Simulation summary

1. Pt₃ZnO₆ in Cmmm, uniaxially strained by +1% along [100]: DFT (r2SCAN) calculated VBM–CBM gap 0.4 eV
2. BaMnSb₂ in I4/mmm, (100) biaxial strain, ε = +2.4%: DFT (PBEsol) max. atomic spin moment m_s 3.661 μ_B, total energy per atom referenced to zero strain 7.665 meV atom⁻¹, mean in-plane stress (negative in compression) 1.815 GPa [experiment: BaMnSb2 (I4/mmm): ordered moment = 3.95 μB (for Mn, at 4 K, by neutron diffraction, on a single crystal)]
3. MnZn4S5 in P3m1, P3m1 order with 10% unlike pairs: SevenNet-0 (machine-learned potential) volume per atom 21 Å^3/atom
4. TaVO5 in P2/m: DFT (PBEsol) shortest center-to-vertex distance in the V coordination polyhedron 1.711 Å, maximum first-shell V–neighbour separation r_max 2.207 Å
5. In₅Ga₃Te₃Se₅ in Cm, uniaxially strained by -3% along [010]: SevenNet-l3i5+D3(BJ) (machine-learned potential) total energy per atom referenced to zero strain 3.386 meV atom⁻¹, uniaxial stress (+ tensile, − compressive) -1.199 GPa
6. CuMnSb in I-4m2: WC (remark: doubtful: it includes the strain energy of another functional's geometry) E_form 0.2 eV per atom
7. MnGeO₃ in R3c: PBEsol+U (remark: not the ground state) max. atomic spin moment m_s 4.630 μ_B [experiment: MnGeO3 (orthorhombic, Pbca): ordered moment = 4.27 μB (for Mn, 1.1 K, Mn II site)]
8. ordered Ge₀.₇₅Si₀.₂₅ in P3m1: r²SCAN+D3(BJ) volume per atom 22 Å^3/atom
9. Re2WTiTe8 in Pm, at 1.5 GPa: PBE+D3(BJ) D(E) averaged from about 0.4 eV below to about 0.4 eV above E_F 0.441 states/eV per atom
10. tetragonal BaTiO₃, uniaxially strained by +2.4% along [001]: SevenNet-0+D3(BJ) (machine-learned potential) (remark: without LO-TO splitting) highest phonon wavenumber at q = 0 (without LO–TO splitting) 587 1/cm [experiment: unstrained BaTiO3 (tetragonal perovskite, P4mm): highest zone-centre phonon = 520 cm⁻¹ (powder, 300 K, Raman spectroscopy)]
11. antifluorite Li₂Se, (110) biaxial strain, ε = +0.5%: DFT (PBE) total energy per atom referenced to zero strain 0.148 meV atom⁻¹, mean in-plane stress (negative in compression) 0.382 GPa
12. cubic GaN, (110) biaxial strain, ε = +2%: DFT (PBE) m_h* (harmonic average over directions) 0.342 m_e [experiment: unstrained GaN (phase not stated): hole mass = 0.6 m_e (4 K)]
13. TeP₂ in P6₃/mmc, same cell size and shape as WP₂: DFT (PBE) D(E) averaged from about 0.2 eV below to about 0.2 eV above E_F 0.463 states/eV per atom
14. La₂RuAlO₆ in I4/m, (001) biaxial strain, ε = +0.75%: MACE-MPA-0 (machine-learned potential) volume per atom 12 Å^3/atom
15. ordered InP₀.₇₅As₀.₂₅ in Cm: GFN1-xTB (tight binding) polycrystalline shear modulus in the Voigt-Reuss-Hill approximation 22.32 GPa, Young's modulus (Voigt–Reuss–Hill average) 59.95 GPa
16. CoNiRh₄S₈ in F-43m: DFT (PBE) volume per atom 16 Å^3/atom